Computed values

PBEsol predicts that CdCuNaS2 (space group P3m1, #156) (P = 3 GPa) (remark: doubtful: the gap is so narrow that the bands may be inverted) has a m_e* of 0.12 m_e.
PET-MAD-S 1.6+D3(BJ) (machine-learned potential) gives GaScCl6 (space group C2, #5) a bulk modulus K of 18 GPa.
HSE06 gives Mg4KPAs2 (space group P4/mmm, #123) (P = 3 GPa) a ΔV/V_0 of -8.348 %.
PBEsol predicts that La3Te2S2 (space group C2/m, #12) has a density of electronic states g(E) within roughly 0.2 eV on either side of the Fermi level of 0.313 states/eV per atom.
r²SCAN+rVV10 predicts that ordered Sn0.625Ge0.375O (space group P4mm, #99) (ordering with P4mm symmetry, 17% of pairs unlike) has a mean atomic volume of 15.9 Å^3/atom.
r2SCAN predicts that SnCo3Fe2 (space group P-3m1, #164) has a density of electronic states g(E) within roughly 0.4 eV on either side of the Fermi level of 0.402 states/eV per atom, a spin polarisation of the electronic states near the Fermi level of -29.75 % and a highest spin moment of any atom of 3.118 μ_B.
PBEsol gives Al4Cu3Ru (space group P4/mmm, #123) a lowest optical-branch frequency at the BZ center (negative for an imaginary mode) of 67.62 cm⁻¹.
r²SCAN-L predicts that delafossite CuScO2 (space group R-3m, #166) (+4.5% biaxial strain parallel to (0001)) has a m_e* of 0.77 m_e.
PBEsol predicts that Bi2AuAgSr2 (space group P-4m2, #115) has a formation energy from the elements of -0.64 eV/atom.
PBEsol predicts that ordered Cs1.5Na1.5Sb (space group P3m1, #156) (remark: doubtful: the gap is so narrow that the bands may be inverted) has a harmonic mean of the directional hole effective masses of 2.494 m_e.
PBEsol predicts that AlSb (space group F-43m) (remark: without LO-TO splitting) has a highest optical phonon frequency at Γ of 311 cm⁻¹. Experiment gives it a highest zone-centre phonon of 319 cm⁻¹ (infrared reststrahlen reflectivity).
HSE06 predicts that ZnMgPb2S4 (space group Pm, #6) (in the Pb2MgZnSe4 lattice) (remark: doubtful: a control may not isolate what it is meant to, or may not be quite as described) has a m_e* of 0.52 m_e.
r²SCAN+rVV10 gives InSbSSe2 (space group P3m1) a theoretical energy band gap of 0.61 eV.
LDA (VWN) predicts that Pt6FeCr (space group P4/mmm, #123) has a total magnetic moment per atom of 0.85 μ_B/atom.
TM gives ordered In0.4Al0.6N (space group C2/m, #12) (+2% biaxial strain parallel to (001)) a theoretical energy band gap of 2.07 eV.
HISS gives Cu3AgRu2 (space group Amm2, #38) (+3% uniaxial deformation along [001], cell otherwise fixed) a density of electronic states g(E) within roughly 0.2 eV on either side of the Fermi level of 0.490 states/eV per atom, a strain energy of 7.887 meV per atom and an applied uniaxial stress (σ > 0 for tension) of 5.904 GPa.
r2SCAN predicts that Ag3GeF7 (space group R3m) (+3% uniaxial strain along [11-20]) has a m_e* of 0.47 m_e.
r2SCAN gives TaTiZr4N6 (space group Amm2, #38) an a-axis lattice constant of 5.444 angstrom, a lattice constant b of 3.110 angstrom, a c-axis lattice parameter of 16.16 angstrom, a ρ_calc of 8.227 g/cc, a ⟨d_NN⟩ of 2.222 angstrom and a d_min(Ti–first shell) of 2.205 angstrom.
SCAN+rVV10 gives Mn3NiAl4 (space group C2/m) a density of electronic states g(E) within roughly 0.4 eV on either side of the Fermi level of 0.472 states/eV per atom, a spin polarisation of the electronic states near the Fermi level of -27.99 % and a highest spin moment of any atom of 3.205 μ_B.
MACE-MPA-0+D3(BJ) (machine-learned potential) gives ordered Bi2S1.5Te1.5 (space group R3m, #160) a formation energy from the elements of -0.38 eV/atom.
HSE06+D3(BJ) predicts that Bi3S4 (space group R-3m, #166) (+1.6% biaxial strain parallel to (0001)) has a theoretical energy band gap of 0.00 eV.
PET-OMat-S (machine-learned potential) gives PtFeSb6 (space group C2/m, #12) a bulk modulus K of 85 GPa.
r²SCAN+rVV10 gives Sn2RuNiLa (space group P4/nmm, #129) a density of electronic states g(E) within roughly 0.2 eV on either side of the Fermi level of 0.535 states/eV per atom.
PBEsol predicts that Ru2PdNiSiGe3 (space group P1) (P1 order with 50% unlike pairs) has a density of electronic states g(E) within roughly 0.4 eV on either side of the Fermi level of 0.372 states/eV per atom, a Voigt–Reuss–Hill shear modulus of 75.73 GPa, a modulus of elasticity (Hill average) of 199.0 GPa, a max. Γ phonon freq. (computed cell) of 375.7 cm⁻¹, a ΔE relative to the Cm configuration of -1.506 meV per atom and a ν_VRH of 0.314.